Simulation summary

compound, symmetry, case, lab value, method, remark, result
Ir₇Al, "Fm-3m, #225", -, -, "r²SCAN, Reuss's bound at 300 K", -, Reuss bulk modulus at 300 K by r2SCAN 333.1 GPa
Ag4Sn, R-3m, -, -, vdW-DF-cx, -, formation energy 0.07 eV/atom
CoNiGe₄, "P4/mmm, #123", -, -, DFT (r2SCAN), -, net magnetic moment 0.00 μB/atom
Mg₂CdTe₃, "P4₂/mmc, #131", -, -, DFT (r2SCAN), -, density 3.53 g/cm³; energy above competing phases 117 meV/atom; cohesive energy 2.66 eV/atom
MnFeAl4N6, R3m, -, -, DFT (PBEsol), the magnetic order is undecided, net magnetic moment 0.12 μB/atom
BaRu₂Ge₂, "I4/mmm, #139", spin-orbit: if heavy, -, DFT (r2SCAN), -, "logarithmic mean energy of the phonons that couple in r2SCAN, with any correction for spin-orbit coupling 13.4 meV; product of λ and the phonons' mean square energy in r2SCAN, with any correction for spin-orbit coupling 71 meV²"
cinnabar-type mercuric selenide, -, -, -, r²SCAN+rVV10, -, net magnetic moment 0.00 μB/atom
Sr₂TiTaO₆, "Fm-3m, #225", -, -, DFT (r2SCAN), -, least plasma energy over polarisations 3.54 eV; ratio of the second-greatest to the greatest of the three principal plasma energies 1; share of sunlight that a flat surface absorbs 57 %; transmittance of daylight through a film 200 nm thick 63 %; plasmonic quality −ε1/ε2 at 555 nm 0.00; reflectance at 555 nm 4 %
Cu₂ZnAl, "P4/mmm, #123", -, -, DFT (r2SCAN), -, resistivity at 300 K of a square wire 8 nm wide in r2SCAN 14.2 μΩ cm
Li₅Be₂B₂, "P-3m1, #164", -, -, DFT (r2SCAN), -, density 1.33 g/cm³; cohesive energy 2.96 eV/atom; states at Fermi level 0.124 per eV per atom
TlBiS₄, "P4/nbm, #125", "temperature: 900, bands: hse06, carriers: electrons, doping: 19", -, "AMSET without the carriers' screening of phonons (r²SCAN's bands fitted to HSE06's, with spin-orbit coupling)", -, Seebeck coefficient with 10¹⁹ electrons per cm³ at 900 K by AMSET -253 μV/K; peak power factor with electrons at 900 K by AMSET 7.8 μW/(cm K²); peak power factor with electrons at 900 K by AMSET along the best axis 8.9 μW/(cm K²); ratio of the best axis's peak power factor with electrons at 900 K by AMSET to the worst axis's at that doping 1.6; peak figure of merit with electrons at 900 K for an assumed lattice 0.54
Y₂VO₄(AsO₄), "I-4m2, #119", -, -, DFT (r2SCAN), -, formation energy -2.96 eV/atom
BaNiO₂, "Cmcm, #63", temperature: 300, -, r²SCAN+U, -, lattice thermal conductivity along c at 300 K by the Boltzmann equation in r2SCAN+U 11.96 W/(m K)
W₇N, "I4/m, #87", -, -, DFT (r2SCAN), -, density 18.12 g/cm³; energy above competing phases 204 meV/atom; cohesive energy 7.49 eV/atom; states at Fermi level 0.53 per eV per atom
HfSiO4, I41/amd, -, "linear thermal expansion coefficient = 3.6 10⁻⁶/K (298 to 1573 K, XRD)", DFT (r2SCAN), -, "mean linear thermal expansion at 300 K in the full quasi-harmonic approximation by r2SCAN 2.8 10⁻⁶/K; share of the positive part of the expansion at 300 K that modes with a negative Grüneisen parameter cancel, by r2SCAN 15 %; ratio of the lattice thermal conductivity to the linear expansion at 300 K in r2SCAN 7.24 MW/m"
Li₂B, "R3m, #160", -, -, r²SCAN+rVV10, -, width of the hyperbolic range of photon energy 0.15 eV; chroma C* 21; lightness L* 90; redness a* 2; yellowness b* 21; least plasma energy over polarisations 3.04 eV
Nb2InN, P63/mmc, spin-orbit: if heavy, -, anisotropic Eliashberg theory in r²SCAN, -, "superconducting temperature by anisotropic Eliashberg theory in r2SCAN, with any correction for spin-orbit coupling 11.2 K"
TiWO4, Cmcm, (010) surface, -, r²SCAN+rVV10, -, surface energy 1.41 J/m2
Sr8As5Br, I-4, (121) surface, -, r²SCAN+rVV10, may be polar, surface energy 0.79 J/m2
Hg2As3P, P212121, -, -, DFT (r2SCAN), -, net magnetic moment 0.00 μB/atom
Ni₂Ge₃O₈, "C2/m, #12", -, -, Boltzmann equation in r²SCAN+U, -, "share of the lattice thermal conductivity that is tunnelling between modes in r2SCAN+U at 300 K 2 %; mean width of the phonons, as a share of their frequency, in r2SCAN+U at 300 K 1.4 %"
ThAsH, "P-6m2, #187", temperature: 300, -, hybrid DFT (HSE06), -, lattice thermal conductivity in its best direction at 300 K by the Boltzmann equation in HSE06 28.22 W/(m K); mean lattice thermal conductivity with one isotope of each element at 300 K by the Boltzmann equation in HSE06 26.89 W/(m K); share of the heat-carrying phonons' scattering that is by four-phonon collisions at 300 K by the Boltzmann equation in HSE06 6.7 %; free path beyond which half of the heat is carried at 300 K by the Boltzmann equation in HSE06 97.4 nm; lattice thermal conductivity along a at 300 K by the Boltzmann equation in HSE06 28.22 W/(m K); lattice thermal conductivity along b at 300 K by the Boltzmann equation in HSE06 28.22 W/(m K)
InNb3S6, P6322, -, -, DFT (r2SCAN), -, volume 19.8 Å³/atom
ScTi₄C₄O, "I4/m, #87", (001) surface plane, -, DFT (r2SCAN), -, surface energy 1.71 J/m2